With vdW-DF-cx, we obtain for MgIn (No. 12) a mean atomic volume of 23.6 A^3/atom. In experiments on MgIn (P4/mmm), the volume is 23.03 Å³/atom (diffraction).
Calculations on NiPd3InBi (No. 156) with r2SCAN yield a mass density of 11.44 g cm⁻³, a mean NN distance of 2.692 angstrom, a cell length a of 4.580 angstrom, a unit-cell edge length c of 5.606 angstrom and an average distance from the Pd site to its 10 nearest neighbors of 2.872 angstrom.
With PBEsol, we obtain for NbGe7C8 (No. 156) a reflectance at 589 nm of 30.25 %, a real part of the complex refractive index at 589 nm of 3.415, an extinction coefficient k at 589 nm of 0.307, a real part of the complex refractive index at 193 nm of 2.989 and an extinction coefficient k at 193 nm of 2.833.
Calculations on Sr4In3AuN4 (No. 107) (-0.75% equibiaxial strain in (001)) with r2SCAN yield a calculated Eg of 0.00 eV.
Calculations on SrLa2Al2Ge4 (P-1) (C2/m order) with r2SCAN yield an electronic DOS in a window of about ±0.4 eV centered on the Fermi energy of 0.397 states/eV per atom and an energy relative to the ordered Cm structure of -16.48 meV/atom.
Calculations on Cu3AsS4 (No. 121) with LDA (remark: doubtful: it includes the strain energy of another functional's geometry) yield an E_form of -0.31 eV atom⁻¹. Experiment gives Cu3AsS4 (Pmn21) a formation enthalpy of -172.2 kJ/mol (powder, 298 K, EMF).
Calculations on MnRu4Pb3 (No. 139) (+0.8% equibiaxial strain in (001)) with r2SCAN yield an electronic DOS in a window of about ±0.4 eV centered on the Fermi energy of 0.636 states/eV per atom, a maximum spin magnetic moment on a single atom of 4.090 μB, a strain energy per atom of 1.844 meV/atom and an average in-plane stress (tensile positive) of 2.204 GPa.
Calculations on Cu2NbVO6 (R3) (-4.5% uniaxial strain along [0001], other dimensions held) with r2SCAN (remark: doubtful) yield a directional harmonic mean hole mass ⟨1/mh*⟩⁻¹ of 2.903 m0.
Calculations on MgPbSnTe3 (P3m1) with r2SCAN yield a calculated lowest direct bandgap of 0.863 eV.
Calculations on tetragonal TlSe (I4/mcm) with BLYP (remark: without LO-TO splitting) yield a maximum zone-center phonon frequency (no LO-TO splitting) of 170 cm-1.
With HSE06, we obtain for ZrNb2VN4 (No. 10) (ferromagnetic (010) sheets with alternating magnetization) a calculated Eg of 0.00 eV.
With HSE06, we obtain for Ca2ZnNSb (No. 11) (+1% equibiaxial strain in (100)) a mean atomic volume of 22.4 A^3/atom.
Calculations on Hf2Sc4CuAu (Pmmm) with BEEF-vdW yield an electronic DOS in a window of about ±0.2 eV centered on the Fermi energy of 1.105 states/eV per atom.
Calculations on C18H4F4N4Se4 (P-1) with rVV10 yield an E_form of -0.10 eV atom⁻¹.
With rSCAN, we obtain for Ca2ZnWO6 (No. 87) (remark: doubtful) a directional harmonic mean hole mass ⟨1/mh*⟩⁻¹ of 0.733 m0.
Calculations on Pb5CdSe3Te3 (No. 156) (ε_biax = -4.5% in the (11-20) plane, all other strains zero) with HSE06 yield a calculated Eg of 0.65 eV.